Simulation summary

C₇H₁₃ClN₂O₅ [#14] (+1.2% [001]/[010] shear strain) was studied in DFT-LDA, where its electron band mass equals 3.63 m_0.

Within DFT-LDA, N [P-1] (-1.5% uniaxial strain along [010]) is found to have an electron band mass of 1.34 m_0.

C₆H₃I₃ [#19] (at a pressure of 1.5 GPa) was studied in r2SCAN meta-GGA (remark: doubtful), where its electron band mass equals 2.26 m_0.

Within r2SCAN meta-GGA, ordered Zn₁.₅Cd₀.₅GaNO₂ [#1] (-0.75% axial strain in the [100] direction) is found to have an electron band mass of 0.16 m_0.

Within LAK, C₁₃H₁₁Br₂N₂Sb [#8] (remark: doubtful) is found to have an electron band mass of 3.22 m_0.

C₄H₈N₁₀S₈ [#2] was studied in rVV10 (remark: doubtful), where its electron band mass equals 1.83 m_0.

Within HSE06 hybrid DFT, C4H7I2NTe2 [Cc] (+3.6% uniaxial strain along [001], other dimensions held) is found to have an electron band mass of 1.85 m_0.

Within rev-vdW-DF2, InSbSSe2 [P3m1] (-1% uniaxial strain along [11-20]) is found to have an electron band mass of 0.15 m_0.

Within DFT (PBEsol), Sn₂Pb₂GeSTe₄ [#44] (+1% biaxial (001) strain at constant perpendicular cell length) (remark: doubtful) is found to have an electron band mass of 0.19 m_0.

CaSnO₂ [#59] was studied in DFT-LDA, where its electron band mass equals 0.43 m_0.

Within DFT (PBEsol), ordered Sn₀.₅Ge₀.₅S₂ [#112] (at the lattice parameters of SnGeSe₄) is found to have an electron band mass of 0.27 m_0.

Within rev-vdW-DF2, Cd₂Al₂Se₃Te₂ [#164] is found to have an electron band mass of 0.31 m_0.

Within r2SCAN meta-GGA, Ge9Si [I-4] is found to have an electron band mass of 0.12 m_0.

barium oxide [#221] (at the lattice parameters of SrO) was studied in WC, where its electron band mass equals 0.41 m_0. In the lab, unstrained BaO (phase not stated) shows an electron mass of 0.59 m_e (600 K, Hall mobility).

beta-tin monoselenide (biaxially strained by -1.5% in the (001) plane) was studied in HSE06 hybrid DFT, where its electron band mass equals 0.17 m_0.

Cs₂SrSnGeTe₄ [#8] (at the lattice parameters of Cs₂SrSnGeSe₄) was studied in r2SCAN meta-GGA, where its electron band mass equals 0.32 m_0.

hafnium disulfide [#164] (at the lattice parameters of HfSe₂) was studied in DFT-LDA, where its electron band mass equals 0.72 m_0.

α-tungsten(VI) oxide [#130] was studied in DFT-LDA (remark: doubtful: the cell's symmetry or starting geometry may have kept it from a lower structure), where its electron band mass equals 0.23 m_0. In the lab, WO3 (P21/c) shows an electron mass of 0.9 m_e (298 K, approximate value).

Rb2TlCl5 [I4mm] was studied in DFT-LDA, where its electron band mass equals 0.44 m_0.

C₁₈H₁₆Cl₂N₄Pd [#2] (at a pressure of 0.5 GPa) was studied in DFT-LDA (remark: doubtful), where its electron band mass equals 8.94 m_0.

Within HSE06 hybrid DFT, ordered SrSn₀.₅Ge₀.₅P₂ [#82] is found to have an electron band mass of 0.48 m_0.

Within r2SCAN meta-GGA, ordered In₀.₅Ga₀.₅P [#156] (biaxially strained by +3% in the (0001) plane) is found to have an electron band mass of 0.17 m_0. In experiments on In0.5Ga0.5P (alloy, F-43m), the electron mass is 0.092 m_e (film, optically detected cyclotron resonance).

thiourea (CH₄N₂S) [#62] was studied in r²SCAN+D3(BJ), where its electron band mass equals 1.45 m_0.

ordered MgGeSb₀.₅P₀.₅As [#1] was studied in DFT (PBEsol), where its electron band mass equals 0.08 m_0.